DFT results

Compound; Space group; Case; Method; Remark; Result; experiment
VTaTiSi6; P2; uniaxially strained by +3% along [010], zero transverse strain; DFT-PBEsol; -; "density of states within about 0.2 eV of the Fermi level 0.323 states/eV per atom; energy relative to the unstrained cell 16.13 meV/atom; uniaxial stress, positive in tension 12.45 GPa"; -
Zn5CdTe6; C222; -; DFT (LDA); -; "transverse speed of sound in a polycrystal 2.069 km/s; elastic Debye temperature 234.9 K"; -
MnCoGa2; Fm-3m; -; DFT-PBEsol; -; magnetic moment 0.37 μB/atom; saturation moment per atom = 0.335 μB (5 K, magnetometry)
PdFe; R-3m; under biaxial strain of -2% in the (0001) plane; DFT-PBEsol; -; "lattice constant a 2.626 Å; lattice constant c 13.06 Å; density 10.37 g/cm³; mean distance to the nearest neighbour 2.626 Å; shortest distance from Pd to its first shell of neighbours 2.626 Å; longest distance from Pd to its first shell of neighbours 2.653 Å"; -
Ga6AsSb5; Cm; -; SCAN; -; theoretical band gap 0.00 eV; -
Sn4CuAg3; P-3m1; -; DFT-PBE; without LO-TO splitting; highest zone-center phonon 189 cm-1; -
RuNiGe4; R-3m; -1% biaxial strain in the (10-10) plane; DFT (r2SCAN); -; "lattice constant c 20.00 Å; density 7.816 g/cm³; mean distance to the nearest neighbour 2.462 Å; shortest distance from Ni to its first shell of neighbours 2.437 Å; longest distance from Ni to its first shell of neighbours 2.498 Å; strain normal to the (10-10) plane 1.412 %"; -
ordered In0.75Al0.25P; P-4m2; -; DFT-PBEsol; -; "density 4.279 g/cm³; mean distance to the nearest neighbour 2.482 Å; lattice constant a 4.083 Å; lattice constant c 11.53 Å; mean distance from the In site to its 4 nearest neighbours 2.534 Å"; -